DFT results

compound, space group, expt., theory, theoretical energy gap [eV]
BaAg2As2, I4/mmm, -, HSE06 with spin-orbit coupling, 0.0
Cu5O2(AsO4)2, P-1, -, r2SCAN+U, 1.8
InYO3, P63/mmc, "InYO3 (P63cm): band gap = 3.8 eV (powder, diffuse reflectance edge)", HSE06, 3.6
perovskite TiCaO3, Pnma, band gap = 3.5 eV (orthorhombic perovskite), HSE06, 4.0
NaSi2N3, Cmc21, -, r2SCAN, 4.9
RuNiLaSrO6, Pc, -, HSE06, 2.6
Fe2GdB2, I4/mmm, -, r2SCAN, 0.0
SrS2C2N2, C2/c, -, r2SCAN+rVV10, 4.2